| crystal | space group | functional | volume per atom [Å3/atom] | measured |
|---|---|---|---|---|
| Al4Ba6Mg19 | R3m, no. 160 | r2SCAN meta-GGA | 28.4 | - |
| Y2ScSi2 | Immm | r2SCAN meta-GGA | 22.5 | - |
| Hf2Nb4Ge6Sb5Te | P4mm | r2SCAN meta-GGA | 19.8 | - |
| α-PbO2-type GeO2 | Pbcn | r2SCANh | 9.0 | GeO2 (P42/mnm): volume = 9.23 Å³/atom (diffraction) |
| olivine-type LuNaO4Si | - | r2SCAN meta-GGA | 12.7 | - |
| Au14Ba13Bi14 | R-3m, no. 166 | r2SCAN meta-GGA | 32.9 | - |
| GeNiO6Te | P42nm, no. 102 | HSE06 hybrid DFT | 10.2 | - |
| BNZr2 | R-3m, no. 166 | r2SCAN meta-GGA | 13.0 | - |
| cadmium metaborate | P63, no. 173 | r2SCAN meta-GGA | 8.7 | - |
| Ni48Ag13Ge18 | P-3 | r2SCAN meta-GGA | 12.3 | - |
| B4F24H16Si6Ti | I222, no. 23 | r2SCAN+rVV10 | 12.6 | - |
| Ca3GeSSe3 | R3m, no. 160 | r2SCAN+rVV10 | 24.2 | - |
| chromium monouranate | Pbcn, no. 60 | r2SCAN+U | 12.2 | volume = 12.09 Å³/atom (diffraction) |
| Ba2CuO6W | I4/mmm, no. 139 | r2SCAN+U | 13.5 | Ba2CuO6W (I4/m): volume = 13.37 Å³/atom (diffraction) |
| BGa3O6 | Pnma, no. 62 | r2SCAN meta-GGA | 9.2 | - |
| CPtRe2 | R-3m, no. 166 | r2SCAN meta-GGA | 12.5 | - |
| Hf2N4Ti3 | P-3m1, no. 164 | r2SCAN meta-GGA | 11.5 | - |
| InTa7Mo2N10 | P-6m2 | r2SCAN+rVV10 | 11.0 | - |
| Mg24HgZn7O32 | P4/mmm | HSEsol | 9.4 | - |
| NbTe4 | P4/mcc | r2SCAN+rVV10 | 29.6 | volume = 27.67 Å³/atom (diffraction) |
| Ge2Hf5N4 | R-3m, no. 166 | r2SCAN meta-GGA | 13.6 | - |
| CuN4O12Pd | P21, no. 4 | r2SCAN+U+rVV10 | 12.9 | - |
| P4Sc3Zr | Pm-3m, no. 221 | r2SCAN meta-GGA | 18.6 | - |
| FeGaIr2 | Fm-3m, no. 225 | r2SCAN meta-GGA | 13.7 | - |
| Li3BiZn2O6 | C2/m | r2SCAN+rVV10 | 9.9 | - |
| CrIn36N40Zn3 | Pm, no. 6 | r2SCAN meta-GGA | 15.3 | - |
| ordered K0.5Li0.5F | Cmcm, no. 63 | r2SCAN meta-GGA | 13.6 | - |
| IrSiSr2 | Amm2, no. 38 | r2SCAN+rVV10 | 27.3 | - |
| Ag4Cd8In4Se15Te | Pm, no. 6 | HSEsol | 27.9 | - |
| N6Re10TiV | R3m, no. 160 | r2SCAN meta-GGA | 11.2 | - |
| Fe7O16Si4Zn | Pmn21, no. 31 | r2SCAN+U | 11.0 | - |
| CHf6O14 | P-1, no. 2 | GGA-PBEsol | 11.4 | - |